compound, space group, case, expt., theory, remark, result
D03 Cu3Al, -, "+1.5% uniaxial strain along [111], other dimensions held", -, HSE06 hybrid DFT, -, frequency of the lowest Γ-point optical mode (negative values denote imaginary frequencies) 142.2 cm^-1
PdAu2In4, R-3m, -, -, GGA-PBEsol, without LO-TO splitting, top zone-centre optical mode 183 cm^-1
ZrV2Nb3, Imm2, -, -, GGA-PBEsol, -, E_f 0.11 eV/atom
MgZn5Se4Te2, P31m, -, -, AM05, -, electron effective mass 0.13 m_0
MgPbSn4Se6, P2/m, +3.6% shear strain between [001] and [010], -, SCAN+rVV10, -, E_strain 4.513 meV/atom; τ 1.493 GPa
LaNi2Ga, P63/mmc, -, -, r2SCAN+rVV10, -, volume 18.0 A^3/atom
AgAsO3, R-3, -, -, HSE06 hybrid DFT, -, theoretical Eg (direct) 2.193 eV
TaNbAs2O10, Amm2, -, -, SevenNet-0 (machine-learned potential), -, volume 15.5 A^3/atom
ZrTiW, Imma, -, -, GGA-PBEsol, -, electron-phonon resistivity at 300 K 57.4 uOhm cm
HfNi2Si2, I4/mmm, -, -, r2SCAN meta-GGA, without LO-TO splitting, top zone-centre optical mode 514 cm^-1
MgCdPt2In2, P-4m2, -, -, GGA-PBEsol, -, bulk modulus K 98 GPa
Ta2C, P-31m, -, "Ta2C (P-3m1): volume 13.77 Å³/atom (293 K, diffraction)", GGA-PBEsol, -, volume 13.6 A^3/atom
Fr2Rb6TeSe3, Fmm2, -, -, PET-MAD-S 1.6 (machine-learned potential), -, volume 47.5 A^3/atom
rock-salt TaC, Fm-3m, +1.6% biaxial strain in the (110) plane, unstrained TaC (Fm-3m): volume 11.04 Å³/atom (diffraction), rev-vdW-DF2, -, volume 11.3 A^3/atom
Sc3InS, Pm-3m, -, -, MS-PBEl, -, volume 22.7 A^3/atom
NbB2, Pmmn, -, -, PBEsol+DMFT, -, maximum long-time d-shell magnetic moment in the paramagnetic phase 0.133 Bohr magnetons; maximum short-time (τ = 0) d-shell moment 1.681 Bohr magnetons; m*/m_band 1.084